Computed values

## N7 Nb1 Ti6 (#166)
DFT (PBE) results
stiffness matrix element C33: 485.4 GPa
stiffness matrix element C44: 204.3 GPa

## C1 N2 Nb1 W2 (#156)
r2SCAN meta-GGA results
electronic DOS in a window of about ±0.2 eV centered on the Fermi energy: 0.330 states/eV per atom

## HfZr7N8 (C2/m), -2.25% biaxial strain in the (001) plane
r2SCAN meta-GGA results
V/N: 12 Å³ per atom

## Bi2YLuO6 (P3m1)
DFT (PBEsol) results
ΔE_f: -2.4 eV atom⁻¹

## K1 La1 O6 Sn2 (#123), pressurized to 7.5 GPa
HSE06@PBE results
calculated minimum direct band gap: 3.926 eV

## P7 Pt4 Sb1 (#146)
DFT-LDA results
remark: doubtful: it includes the strain energy of another functional's geometry
ΔE_f: -0.7 eV atom⁻¹

## S2 Se2 Si1 Sn1, free-standing 2D crystal, ε_biax = -1.2% in plane
DFT (PBEsol) results
remark: doubtful
ionisation energy: 5.5 eV

## Al1 Ga1 N3 Sc1 (#107)
PET-OMAD-S (machine-learned potential) results
lowest Γ-point phonon frequency excluding acoustic modes (imaginary reported as negative): 145.1 cm⁻¹

## Al2 Ga1 In1 P4 (#6), +0.75% uniaxial strain parallel to [010]
DFT (PBEsol) results
V/N: 22 Å³ per atom

## Hf3SiSe8 (C2/m)
r2SCAN meta-GGA results
electronic DOS in a window of about ±0.4 eV centered on the Fermi energy: 0.161 states/eV per atom

## InCrO3 (Pna21), spins alternating (010) planes
DFT (PBE) results
max. atomic spin moment m_s: 2.331 Bohr magnetons
energy relative to the FM-initialized state: -21.29 meV per Cr atom
experimental value: InCrO3 (Pnma): ordered moment 2.5 μB (for Cr, at 1.5 K, by neutron diffraction, on a polycrystal)

## antiperovskite Mn3GaC (#221)
DFT (PBE) results
V/N: 11 Å³ per atom
experimental value: volume 11.83 Å³/atom (diffraction)

## S2 Se2 Sn1 V1 (#156), same cell size and shape as NbSnS2Se2
rev-vdW-DF2 results
magnetic moment: 0.2 μB per atom

## Fe2 Ir1 Pd1 (#123), biaxially strained by +1.6% in the (001) plane, cell otherwise fixed
r2SCAN meta-GGA results
max. atomic spin moment m_s: 3.311 Bohr magnetons

## rubidium cadmium trifluoride (#221)
DFT-LDA results
lowest Γ-point phonon frequency excluding acoustic modes (imaginary reported as negative): 63.66 cm⁻¹

## BiAlO3 (R3m)
r2SCAN meta-GGA results
ΔE_f: -2.3 eV atom⁻¹

## Al5 As2 P3 (#160)
DFT (PBEsol) results
crystal density: 2.928 g/cm^3
⟨d_NN⟩: 2.390 Å
unit-cell edge length a: 3.927 Å
c: 48.11 Å
avg. NN distance at the Al site (4 neighbors): 2.405 Å

## In1 Mg2 N1 (#63)
PET-MAD-S 1.6 (machine-learned potential) results
remark: without LO-TO splitting
highest Γ-point phonon frequency: 572 cm⁻¹

## Hf2 S3 Se3 Ti1, free-standing 2D crystal
HSE06 hybrid DFT results
calculated E_g: 1.0 eV

## Cu2HgTiS4 (I-42m)
DFT-LDA results
calculated E_g: 0.3 eV

## CuAu-ordered InGaSb2 (P-4m2)
WC results
ΔE relative to the R3m configuration: -5.812 meV/atom

## tantalum(V) oxide (#59)
HSE06@PBE results
calculated minimum direct band gap: 4.571 eV
experimental value: Ta2O5 (Amm2): band gap 4.0 eV (powder, diffuse reflectance)

## Al1 Ga1 In1 N3 (#99)
PET-OMat-S (machine-learned potential) results
shear modulus (VRH average): 88.39 GPa
polycrystalline Young's modulus (Hill): 225.3 GPa
stiffness matrix element C11: 445.1 GPa
stiffness matrix element C12: 19.29 GPa
stiffness matrix element C13: 93.68 GPa
stiffness matrix element C33: 230.3 GPa

## wurtzite HgTe (P63mc), -1.2% biaxial strain in the (11-20) plane
DFT (PBE) results
(11-20) out-of-plane strain: 1.192 %

## O8 Si3 Zr1 (#21)
MACE-MPA-0 (machine-learned potential) results
V/N: 10 Å³ per atom

## Mn2 Ti1 (#194), -3% uniaxial strain parallel to [1-100]
PET-OMAD-S (machine-learned potential) results
V/N: 12 Å³ per atom
experimental value: unstrained Mn2 Ti1 (P63/mmc): volume 13.27 Å³/atom (diffraction)

## Pb7 S4 Se3 (#166), +1.5% uniaxial strain parallel to [0001]
DFT (PBE) results
unit-cell edge length a: 4.290 Å
c: 75.04 Å
crystal density: 7.564 g/cm^3
⟨d_NN⟩: 3.042 Å
minimum first-shell coordination distance d_min of S: 3.019 Å
longest S bond length in the first coordination shell: 3.023 Å

## wurtzite SiGe (P63mc)
WC results
remark: doubtful
effective mass of electrons: 0.27 mₑ

## MgCdTe2 (I-42d)
DFT (PBEsol) results
V/N: 34 Å³ per atom

## delta′-niobium mononitride (#194)
LDA (VWN) results
electronic DOS in a window of about ±0.2 eV centered on the Fermi energy: 0.211 states/eV per atom

## Ge1 O4 Si1 (#8), under biaxial strain of -2% in the (100) plane
HSE06@PBE results
calculated E_g: 6.0 eV

## caesium hexafluorosilicate (#225), +2% uniaxial strain parallel to [111]
DFT-LDA results
total energy per atom referenced to zero strain: 0.624 meV/atom
longitudinal stress in uniaxial tension (+) or compression (−): 0.510 GPa